1. Mn3CoSi4 [R3]: WC net magnetic moment μ 0.22 μB/atom
2. Co2Pd2Ni [R3m]: revTPSS net magnetic moment μ 0.93 μB/atom
3. MnFe2Co2Ni7 [P-4m2]: PBEsol net magnetic moment μ 1.32 μB/atom
4. vanadium ditelluride, isolated sheet: PBEsol net magnetic moment μ 0.30 μB/atom
5. FeAu4 [R-3m]: r2SCAN net magnetic moment μ 0.64 μB/atom; vs experiment: FeAu4 (alloy, Fm-3m): saturation moment per atom = 0.52 μB (saturation magnetisation at 5 K)
6. Mn2Pt2GaBi [R3m], spins ferromagnetic: PW91 net magnetic moment μ 1.27 μB/atom
7. CrCuAs [P-62m]: r2SCAN (remark: not the ground state) net magnetic moment μ 1.33 μB/atom
8. InCrO3 [Pna21]: HSE03 net magnetic moment μ 0.60 μB/atom
9. chromium silicon telluride, isolated sheet, in-plane εxx = εyy = +3%: RPBE net magnetic moment μ 0.60 μB/atom
10. La8Ni2V2O17 [C2]: PBE+U net magnetic moment μ 0.28 μB/atom
11. TiCoZn2 [Fm-3m], at the lattice parameters of TiPdZn2: PBEsol net magnetic moment μ 0.00 μB/atom
12. Sr3Ti2RuO9 [P4/mmm]: r2SCAN net magnetic moment μ 0.13 μB/atom